First-principles data

DFT (r2SCAN) predicts that NaNO2 [Imm2] (+2.25% shear strain between [010] and [100]) has a mean nearest-neighbour (NN) spacing of 1.554 Å and a largest Na–ligand distance in the first coordination shell of 2.548 Å.
DFT (PBEsol) gives InAlP2 [P3m1] a D_calc of 3.710 g/cm³, a mean nearest-neighbour (NN) spacing of 2.412 Å, an a-axis lattice constant of 3.999 Å, a cell length c of 6.585 Å and a mean P-site bond distance (CN = 4) of 2.458 Å.
DFT (PBE) gives CaF2-type NiSi2 a cell volume per atom of 13.5 Å³ per atom. When it is measured, the volume is 13.17 Å³/atom (diffraction).
PBEsol on HSE06 bands + spin-orbit coupling predicts that antifluorite Na2S (biaxial ε∥ = +1%, (001) plane) has a mean mobility of electrons over crystal directions at room temperature of 81.65 cm2/V·s, an average electron mobility μe parallel to the strain plane at room temperature of 81.59 cm2/V·s and a μn (300 K, normal to strain plane) of 81.77 cm2/V·s.
WC predicts that monoclinic Na [C2/m, monoclinic] has a D(E) averaged from about 0.4 eV below to about 0.4 eV above EF of 0.469 states/eV per atom.
DFT (PBEsol) predicts that C15 ZrZn2 [Fd-3m] (-3% uniaxial strain along [001]) has a D(E) averaged from about 0.2 eV below to about 0.2 eV above EF of 1.203 states/eV per atom, a Drude ħω_p (rms average over x, y and z) of 3.754 eV, a free-carrier plasma energy in the ab plane of 3.765 eV, an intraband plasma energy for polarisation parallel to the c axis of 3.730 eV, an orientation-averaged ρλ product of 9.677 10⁻¹⁶ Ω m² and an in-plane ρ0 × λ (⊥ c) of 9.578 10⁻¹⁶ Ω m².
DFT (PBE) predicts that hexagonal C1 Nb1 [P6_3/mmc, hexagonal] (in the unit cell of NbN) (remark: doubtful) has a Fermi velocity averaged over the Fermi surface of 4.309 10⁵ m/s.
PET-MAD-S 1.6 (machine-learned potential) gives delta-Al3Ni2 (under 2 GPa) a cell volume per atom of 13.3 Å³ per atom.
PBEsol+D3(BJ) predicts that trigonal Ba1 Mg2 Sb2 [P-3m1, trigonal] has a formation energy per atom of -0.77 eV atom⁻¹.
DFT (PBEsol) gives zinc-blende ZnS [F-43m] a polycrystalline P-wave velocity of 5.441 km s⁻¹, a vt (polycrystal) of 2.859 km s⁻¹ and a Debye temperature ΘD from the average sound velocity of 355.1 K. Experimentally, ZnS (F-43m) has a longitudinal speed of sound of 5.38 km/s (sphalerite, isotropic polycrystalline average), a transverse speed of sound of 2.56 km/s (sphalerite) and a Debye temperature of 315 K (cubic, 300 K).
PET-OMAD-S (machine-learned potential) gives rutile RhO2 (remark: without LO-TO splitting) an ω_max(Γ) of 729 1/cm.
r2SCAN+rVV10 gives Heusler HfNi2Al [Fm-3m] (on the lattice of HfNi2Ga) a D(E) averaged from about 0.2 eV below to about 0.2 eV above EF of 0.673 states/eV per atom, a Fermi velocity averaged over the Fermi surface of 4.084 10⁵ m/s and a maximum local spin moment of 0.000 Bohr magnetons.